Calculated properties

Q: What does GLLB-SC give for Li4Sr4Bi3Sb (space group I4mm) (-0.75% uniaxial strain along [100]) (remark: doubtful)?
A: The electron effective mass is 0.51 electron masses.

Task: estimate the r2SCAN meta-GGA result for KYO2 (space group P63/mmc).
Answer: electron effective mass 0.77 electron masses

Q: What does GGA-PBEsol give for Sr3AsClBr2 (space group P4/mmm)?
A: The electron effective mass is 0.37 electron masses.

Q: What does r2SCAN+rVV10 give for CdBi2S4 (space group R-3m)?
A: The electron effective mass is 0.24 electron masses.

Task: estimate the HSE06 hybrid DFT result for KAuCdS2 (space group P2/c) (+1% uniaxial strain along [100]).
Answer: electron effective mass 0.41 electron masses

Q: What does DFT-LDA give for CdHgSi2P4 (space group I-4)?
A: The electron effective mass is 0.31 electron masses.

Q: What does r2SCAN+rVV10 give for CrFCl2 (space group Immm) (-1% biaxial strain in the (001) plane) (remark: doubtful)?
A: The electron effective mass is 1.22 electron masses.

Task: estimate the DFT-LDA result for cubic perovskite strontium titanium oxide (+1.5% shear strain between [001] and [110]).
Answer: electron effective mass 0.54 electron masses
As measured, SrTiO3 (Pm-3m) has an electron mass of 1.8 mₑ (roughly, a density-of-states mass, at light doping, below 9 K, from the electronic specific heat, on Nb-doped single crystals).

Task: estimate the r2SCAN meta-GGA result for BeHg3S4 (space group P-43m) (at 0.5 GPa).
Answer: electron effective mass 0.11 electron masses

Q: What does rVV10 give for C5BCl2MnO5 (space group Fdd2) (at 1 GPa)?
A: The electron effective mass is 2.06 electron masses.

Q: What does GGA-PBEsol give for Cs2GeCl5Br (space group I4mm)?
A: The electron effective mass is 0.55 electron masses.

Q: What does GGA-PBEsol give for post-perovskite CaPtO3 (+0.75% shear strain between [100] and [010]) (remark: doubtful: the differences between the cells may be largely numerical noise or rounding)?
A: The electron effective mass is 1.03 electron masses.

Task: estimate the HSE06 hybrid DFT result for SrHOCl (space group P6_3mc) (+1.5% biaxial strain in the (11-20) plane).
Answer: electron effective mass 0.41 electron masses

Task: estimate the DFT-LDA result for ordered SnSe0.5Te0.5 (space group Pmn2_1) (+0.8% uniaxial strain along [100]) (remark: doubtful).
Answer: electron effective mass 0.22 electron masses

Q: What does r2SCAN+rVV10 give for In2CaF4 (space group I4/mmm)?
A: The electron effective mass is 0.32 electron masses.

Task: estimate the r2SCAN meta-GGA result for Pb2Zn3Se5 (space group R3m) (at 3 GPa).
Answer: electron effective mass 0.72 electron masses